Mn3Fe3(PO4)4 [P-1, triclinic] by r2SCAN → density 3.91 g/cm³, signed distance to the hull of all other phases (positive above) 21 meV/atom, cohesion energy 5.32 eV atom⁻¹
YPd5As [P4/mmm, tetragonal], (112) surface by r2SCAN → E_surf 1.3 J/m^2
ordered Sn0.75Si0.25O2 [P3221, trigonal] by r2SCAN → bulk elastic modulus 20 GPa
Ag2MgGeTe4 [I-42m, tetragonal] by Boltzmann equation in the hybrid HSE06 → off-diagonal share of the lattice thermal conductivity at room temperature in an HSE06 BTE calculation 6.52 %, HSE06 Boltzmann-transport lattice thermal conductivity anisotropy (highest/lowest direction) at room temperature 1.32, smallest principal value of the HSE06 BTE lattice thermal conductivity tensor at room temperature 1.12 W/mK, average phonon linewidth as a percentage of frequency at room temperature from a BTE calculation at the HSE06 level 3.59 %, directionally averaged HSE06 κ_L at room temperature 1.4 W/mK
ilmenite-type sodium bismuthate by r2SCAN+rVV10 → bulk elastic modulus 72 GPa
rhombohedral lanthanum oxyfluoride by TASK → calculated difference between the minimum direct gap and the fundamental gap with the TASK functional 0.00 eV
MgGaF5 [P-1, triclinic] by r2SCAN0 → calculated min. direct gap 9.51 eV, density 3.81 g/cm³, signed distance to the hull of all other phases (positive above) 67 meV/atom
Ag2GeS3 [Cmc21, orthorhombic] by r2SCAN → net magnetic moment μ 0.0 Bohr magnetons per atom
Cs2SnP2 [Ibam, orthorhombic], gap: HSE06, wavelength: 589, thickness: 500 by r2SCAN with independent particles and HSE06's gap, at long wavelengths → n(0) (IPA) 2.40, static birefringence Δn (IPA) 0.269
spinel nickel germanate by Boltzmann equation in r2SCAN+U → average frequency-normalised phonon broadening at room temperature at the r2SCAN+U level 0.9 %
K2CuP [Cmcm, orthorhombic] by r2SCAN → V/N 26 Å^3/atom
Na2MgTe2 [Ibam, orthorhombic] by r2SCAN → r2SCAN-calculated ε_inf 4.61
NaGeSbO5 [C2/c, monoclinic] by r2SCAN+rVV10 → V/N 12 Å^3/atom; vs measured: volume = 12.40 Å³/atom (diffraction)
Tl2MgSnTe4 [I-42m, tetragonal] by Boltzmann equation in r2SCAN+rVV10 → fractional contribution of intermode tunnelling to κ_ph at room temperature from the phonon Boltzmann equation in r2SCAN 19.11 %, ratio of maximum to minimum directional lattice thermal conductivity at room temperature from the Boltzmann transport equation with the r2SCAN functional 2.07, smallest eigenvalue of the κ_L tensor at room temperature (r2SCAN-BTE) 0.28 W/mK, average phonon broadening relative to mode frequency at room temperature from the BTE with the r2SCAN functional 7.03 %, orientation-averaged phonon thermal conductivity at room temperature from r²SCAN Boltzmann transport calculations 0.37 W/mK
CaAcPt4 [F-43m, cubic] by r2SCAN → V/N 20 Å^3/atom
Bi2MgO5 [Pbca, orthorhombic] by r2SCAN → V/N 14 Å^3/atom
magnesium orthotitanate (Mg2TiO4) [P4122, tetragonal], (103) surface by r2SCAN (remark: may be polar) → E_surf 1.6 J/m^2
AgCdInSe3 [I-42d, tetragonal] by r2SCAN+rVV10 → increase in Raman shift of the highest-energy Raman-allowed mode under a linear compression of 1% 8.65 cm⁻¹
LiMg3Ga [Cmcm, orthorhombic] by r2SCAN → enthalpy of formation -0.1 eV atom⁻¹
CsCl-type YbPd, (211) surface by r2SCAN → E_surf 1.1 J/m^2
Li8Mg [R-3, rhombohedral], spin-orbit: if heavy by r2SCAN → r2SCAN resistivity of a square wire of width 8 nm at room temperature, including any spin-orbit correction 30.8 micro-ohm cm
germanium disulfide (GeS2) [I-42d, tetragonal] by HSE06 → V/N 25 Å^3/atom; vs measured: volume = 22.88 Å³/atom (diffraction)
Ba4In2Te2S5 [P4/mbm, tetragonal] by HSEsol → net magnetic moment μ 0.0 Bohr magnetons per atom
cubic strontium stannate by r2SCAN → proportion of tin s states at the bottom of the conduction band 63.5 %